- YScInN3 (space group I4mm): PBEsol cell volume per atom 13 Å³/atom
- MoTiN2 (space group No. 44): PBEsol cell volume per atom 10 Å³/atom
- zinc-blende BeS (space group F-43m), +0.8% uniaxial strain along [111]: PET-MAD-S 1.6 (machine-learned potential) cell volume per atom 15 Å³/atom
- sodium iodide (space group No. 225), under 2 GPa: PBEsol cell volume per atom 30 Å³/atom [expt.: NaI (Fm-3m) at ambient pressure: volume 33.90 Å³/atom (diffraction)]
- cubic boron nitride, under 6 GPa: PET-OMAD-S (machine-learned potential) cell volume per atom 6 Å³/atom [expt.: BN (F-43m) at ambient pressure: volume 5.91 Å³/atom (diffraction)]
- wurtzite CdTe (space group P63mc), at 3 GPa: PBEsol cell volume per atom 32 Å³/atom [expt.: CdTe (F-43m) at ambient pressure: volume 34.01 Å³/atom (diffraction)]
- ordered Zn0.5Hg0.5Se (space group No. 156): PBEsol cell volume per atom 26 Å³/atom
- CuInTe2 (space group I-42d): PBEsol cell volume per atom 30 Å³/atom [expt.: volume 29.33 Å³/atom (diffraction)]